First-principles data

Task: estimate the r²SCAN+rVV10 result for In2SbSe5 (space group P3m1).
Answer: V/N 26.4 Å³ per atom

Q: What does r²SCAN+rVV10 give for ScVAsSe2 (space group R3m) (remark: the magnetic order is undecided)?
A: The magnetic moment is 0.00 μB per atom.

Task: estimate the r²SCAN+rVV10 result for BaMn2P2 (space group I4/mmm).
Answer: highest magnetic moment on any atom 3.68 Bohr magnetons, saturation magnetic polarisation J_s 0.00 T and min(E_non-FM) − E_FM -505 meV per magnetic atom
As measured, BaMn2P2 (I4/mmm) has an ordered moment of 4.2 μB (for Mn, give or take 0.1, at a low temperature).

Task: estimate the r²SCAN+rVV10 result for Hf2MoO7 (space group P-1).
Answer: ΔH_f -3.12 eV/atom

Task: estimate the r²SCAN+U result for Mg4NiMn3O8 (space group C2/m).
Answer: shear modulus 101 GPa and Young's modulus 253 GPa

Task: estimate the DFT (r2SCAN) result for Ga5C4 (space group P-1).
Answer: V/N 14.6 Å³ per atom

Task: estimate the r²SCAN+rVV10 result for KBiRe2O6 (space group Pmn21).
Answer: highest magnetic moment on any atom 1.07 Bohr magnetons and saturation magnetic polarisation J_s 0.00 T

Task: estimate the hybrid DFT (HSE06) result for β-ZnMoO4.
Answer: theoretical band gap 3.56 eV
In the lab, it shows a band gap of 3.22 eV (wolframite).

Q: What does DFT (r2SCAN) give for Sc4Mg3Ag3 (space group R-3m)?
A: The ΔH_f is -0.16 eV/atom.

Task: estimate the r²SCAN+rVV10 result for TiRuTeO7 (space group P-1).
Answer: V/N 10.8 Å³ per atom

Task: estimate the DFT (r2SCAN) result for Sr5GeAs2 (space group P21/c).
Answer: D_calc 4.14 g/cm^3, decomposition energy (negative if stable) 38 meV atom⁻¹ and cohesive energy per atom 3.37 eV/atom

Task: estimate the DFT (r2SCAN) result for the (111) Sr2CoPd6 surface (space group Fm-3m).
Answer: work function φ 3.76 eV

Task: estimate the DFT (r2SCAN) result for Fe5GaAl4 (space group P4/mmm).
Answer: D_calc 5.93 g/cm^3, decomposition energy (negative if stable) 2 meV atom⁻¹, cohesive energy per atom 4.28 eV/atom and N(E_F) 0.21 per eV per atom

Q: What does DFT (r2SCAN) give for Ge2WO5 (space group P-1)?
A: The V/N is 11.7 Å³ per atom.

Task: estimate the DFT (r2SCAN) result for Zr3CoZn (space group Pmc21).
Answer: highest magnetic moment on any atom 1.08 Bohr magnetons, saturation magnetic polarisation J_s 0.00 T, abs((N_↑ − N_↓)/(N_↑ + N_↓)) at E_F 0.00 % and min(E_non-FM) − E_FM -36 meV per magnetic atom

Task: estimate the DFT (r2SCAN) result for Ba3CaGeN4 (space group P1).
Answer: D_calc 5.10 g/cm^3 and cohesive energy per atom 4.22 eV/atom

Q: What does DFT (r2SCAN) give for Fe12BP5 (space group P-62m)?
A: The V/N is 10.7 Å³ per atom.

Task: estimate the DFT (r2SCAN) result for the (310) YMn4C4 surface (space group I4/m).
Answer: work function φ 4.14 eV

Q: What does DFT (r2SCAN) give for Ca2MgS3 (space group P-3m1)?
A: The ΔH_f is -2.18 eV/atom.

Q: What does r²SCAN+rVV10 give for MnFeSnSe3 (space group C2/m)?
A: The highest magnetic moment on any atom is 3.99 Bohr magnetons, the saturation magnetic polarisation J_s is 0.00 T, the abs((N_↑ − N_↓)/(N_↑ + N_↓)) at E_F is 0.00 % and the min(E_non-FM) − E_FM is -219 meV per magnetic atom.

Task: estimate the r²SCAN+rVV10 result for InSnBSe5 (space group P3).
Answer: magnetic moment 0.00 μB per atom

Q: What does r²SCAN+rVV10 give for FePb2Sb (space group I4/mmm) (remark: the magnetic order is undecided)?
A: The highest magnetic moment on any atom is 2.49 Bohr magnetons, the saturation magnetic polarisation J_s is 0.00 T, the abs((N_↑ − N_↓)/(N_↑ + N_↓)) at E_F is 0.00 % and the min(E_non-FM) − E_FM is -2 meV per magnetic atom.

Q: What does r²SCAN+rVV10 give for Co5SiP2 (space group P3)?
A: The theoretical band gap is 0.00 eV.

Task: estimate the r²SCAN+rVV10 result for Ru2InSb5 (space group Pmn21) (remark: the magnetic order is undecided).
Answer: magnetic moment 0.09 μB per atom

Task: estimate the DFT (r2SCAN) result for the (100) half-Heusler ScPdBi surface (remark: may be polar).
Answer: surface energy σ 1.19 J/m2

Task: estimate the DFT (r2SCAN) result for the (100) surface of Hf3Pd4P4 (space group Pm).
Answer: surface energy σ 1.54 J/m2

Q: What does hybrid DFT (HSE06) give for Li2CuNbS4 (space group I-4)?
A: The theoretical band gap is 2.12 eV.

Q: What does DFT (r2SCAN) give for Zr3Al2 (space group P42/mnm)?
A: The bulk modulus is 111 GPa.

Task: estimate the DFT (r2SCAN) result for MnFe2PtB2 (space group I41md).
Answer: ΔH_f -0.30 eV/atom

Task: estimate the DFT (r2SCAN) result for Ba4CuO4 (space group Cmc21).
Answer: theoretical band gap 0.00 eV

Task: estimate the hybrid DFT (HSE06) result for Ga6AlAs7 (space group I-4m2).
Answer: theoretical minimum vertical gap between the valence and conduction bands 1.53 eV

Q: What does DFT (r2SCAN) give for Y2In3N5 (space group P3m1)?
A: The ΔH_f is -0.81 eV/atom.